DFT results

PBE+D3(BJ) predicts that MoReS8W2 in P3m1, #156 ((11-20) biaxial strain, ε = +1.6%) has an a of 3.184 Å, a cell length c of 24.43 Å, a ρ of 7.085 g/cm3, a mean nearest-neighbor separation of 2.403 Å, a shortest Re–neighbor distance in the first coordination shell of 2.390 Å and a longest Re–neighbour distance in the first coordination sphere of 2.402 Å.

PBE gives bütschliite C2CaK2O6 ((0001) biaxial strain, ε = -1.5%) an a of 5.363 Å, a cell length c of 18.86 Å, a ρ of 2.526 g/cm3, a mean nearest-neighbor separation of 1.673 Å, a shortest Ca–neighbor distance in the first coordination shell of 2.332 Å and a longest Ca–neighbour distance in the first coordination sphere of 2.332 Å. As measured, unstrained C2CaK2O6 (R-3m) has a = 5.38, c = 18.12 Å (X-ray diffraction). As measured, unstrained C2CaK2O6 (buetschliite, R-3m) has a density of 2.61 g/cm³.

PBEsol gives L12 TiCo3 in Pm-3m an a of 3.556 Å, a ρ of 8.299 g/cm3, a mean nearest-neighbor separation of 2.514 Å, a shortest Co–neighbor distance in the first coordination shell of 2.514 Å and a longest Co–neighbour distance in the first coordination sphere of 2.514 Å. In experiments on it, a = 3.614 Å (cubic).

PBEsol predicts that GaInSb2 in P6_3mc, #186 (at 2 GPa) has an a of 4.196 Å, a cell length c of 14.48 Å, a ρ of 6.439 g/cm3, a mean nearest-neighbor separation of 2.679 Å and a mean first-shell distance ⟨R⟩ for the Sb site of 2.733 Å.

PBEsol gives Al8Cu2IrNi5 in Cmmm, #65 (uniaxial strain ε = -1.2% along [100]) an a of 5.758 Å, a length of lattice vector b of 8.254 Å, a cell length c of 8.240 Å, a ρ of 7.028 g/cm3, a mean nearest-neighbor separation of 2.495 Å and a shortest Ni–neighbor distance in the first coordination shell of 2.460 Å.

r²SCAN+D3(BJ) predicts that Be4I5Br3 in P1 (at 0.5 GPa) has an a of 6.805 Å, a length of lattice vector b of 6.822 Å, a cell length c of 8.208 Å, a ρ of 4.128 g/cm3, a mean nearest-neighbor separation of 2.282 Å and a shortest Be–neighbor distance in the first coordination shell of 2.189 Å.

r2SCAN predicts that C54 titanium digermanide in Fddd, #70 ((001) biaxial strain, ε = -2.25%) has an a of 4.931 Å, a length of lattice vector b of 8.429 Å, a cell length c of 8.830 Å, a ρ of 6.991 g/cm3, a mean nearest-neighbor separation of 2.624 Å and a shortest Ge–neighbor distance in the first coordination shell of 2.624 Å. As measured, TiGe2 (Fddd) has a = 8.611, b = 5.031, c = 8.789 Å (powder XRD, on the paper's own axes). As measured, unstrained TiGe2 (TiSi2 type, Fddd) has a density of 6.69 g/cm³ (X-ray).

PBE predicts that Ge2Si2Sn in R3m, #160 ((0001) biaxial strain, ε = -3.6%) has an a of 3.926 Å.

PBEsol predicts that BaCaHfO6Zr in Pmmm, #47 has an a of 4.123 Å, a length of lattice vector b of 5.837 Å, a cell length c of 5.842 Å, a ρ of 6.415 g/cm3 and a mean nearest-neighbor separation of 2.227 Å.

PBE+U predicts that BaGaGd in Pnma, #62 has an a of 8.835 Å, a length of lattice vector b of 5.176 Å and a cell length c of 8.823 Å.

PBE+D3(BJ) predicts that demicheleite-(Cl) (bismuth thiochloride) in Pnma, #62 (uniaxial strain ε = -3% along [010]) has an a of 7.808 Å, a length of lattice vector b of 3.868 Å, a cell length c of 9.914 Å, a ρ of 6.134 g/cm3, a mean nearest-neighbor separation of 2.737 Å and a shortest Bi–neighbor distance in the first coordination shell of 2.645 Å. Measurements on BiSCl (Pnma) find a = 7.751, b = 3.995, c = 9.992 Å (diffraction, on the paper's own axes). Measurements on unstrained BiSCl (Pnma) find a density of 6.04 g/cm³ (298 K, X-ray).

PBE+U predicts that CdCo4Mn3O12 in Im-3, #204 has an a of 7.344 Å.

r2SCAN gives NbRh in Pmma an a of 4.583 Å, a length of lattice vector b of 2.811 Å, a cell length c of 4.885 Å, a ρ of 10.33 g/cm3, a mean nearest-neighbor separation of 2.742 Å and a shortest Nb–neighbor distance in the first coordination shell of 2.742 Å. When it is measured, a = 4.51, b = 2.813, c = 4.808 Å (diffraction, on the paper's own axes).

PBE+D3(BJ) predicts that Al3Ga5Se8 in P3m1, #156 has an a of 3.760 Å, a cell length c of 32.07 Å, a ρ of 4.488 g/cm3, a mean nearest-neighbor separation of 2.468 Å, a shortest Al–neighbor distance in the first coordination shell of 2.458 Å and a longest Al–neighbour distance in the first coordination sphere of 2.496 Å.

PBEsol predicts that Cd2AsCl in R3m (+2.4% biaxial strain in the (0001) plane) has an a of 4.522 Å, a cell length c of 20.01 Å, a ρ of 4.712 g/cm3, a mean nearest-neighbor separation of 2.621 Å, a shortest Cl–neighbor distance in the first coordination shell of 2.808 Å and a longest Cl–neighbour distance in the first coordination sphere of 2.953 Å.

r2SCAN gives CrZrO3 in Pnma (remark: not the ground state) an a of 5.331 Å, a length of lattice vector b of 9.177 Å, a cell length c of 4.880 Å, a ρ of 5.321 g/cm3 and a mean nearest-neighbor separation of 2.012 Å.

r2SCAN predicts that BiCuO2 in Immm, #71 ((010) biaxial strain, ε = -2.25%) has an a of 3.902 Å, a length of lattice vector b of 5.990 Å, a cell length c of 10.94 Å, a ρ of 7.911 g/cm3, a mean nearest-neighbor separation of 1.900 Å and a shortest O–neighbor distance in the first coordination shell of 1.804 Å.

PBE predicts that Co9HfTiV in R3m, #160 has an a of 5.137 Å and a cell length c of 18.74 Å.

PBE+U predicts that Ge2O14Sr8V in C2, #5 has an a of 19.12 Å, a length of lattice vector b of 5.793 Å, a cell length c of 7.408 Å and a lattice parameter β (conventional cell) of 109.3 degrees.

PBEsol gives lanthanum yttriate in P3m1, #156 (uniaxial strain ε = +1% along [11-20]) an a of 3.768 Å, a cell length c of 5.905 Å, a ρ of 6.255 g/cm3, a mean nearest-neighbor separation of 2.304 Å, a shortest La–neighbor distance in the first coordination shell of 2.323 Å and a longest La–neighbour distance in the first coordination sphere of 2.594 Å.

LDA gives AgAuLi2Sn2 in P-6m2, #187 ((0001) biaxial strain, ε = -1%) an a of 4.586 Å, a cell length c of 5.962 Å, a ρ of 8.503 g/cm3, a mean nearest-neighbor separation of 2.754 Å, a shortest Sn–neighbor distance in the first coordination shell of 2.648 Å and a longest Sn–neighbour distance in the first coordination sphere of 3.042 Å.

r2SCAN gives HgPbSe2 in R-3m, #166 an a of 4.239 Å, a cell length c of 20.41 Å, a ρ of 8.874 g/cm3 and a mean nearest-neighbor separation of 2.945 Å.

PBEsol predicts that AlGa3N4 in P-43m, #215 (uniaxial strain ε = -0.5% along [111]) has an a of 4.461 Å, a ρ of 5.463 g/cm3, a mean nearest-neighbor separation of 1.911 Å, a shortest Ga–neighbor distance in the first coordination shell of 1.942 Å, a longest Ga–neighbour distance in the first coordination sphere of 1.946 Å and a mean strain normal to the load axis of 0.089 %.

PBEsol predicts that CoMnNiPt in Imma, #74 ((001) biaxial strain, ε = -3%) has an a of 5.059 Å, a length of lattice vector b of 7.045 Å, a cell length c of 5.222 Å, a ρ of 13.12 g/cm3, a longest Pt–neighbour distance in the first coordination sphere of 2.611 Å and an out-of-plane strain normal to (001) of 1.809 %.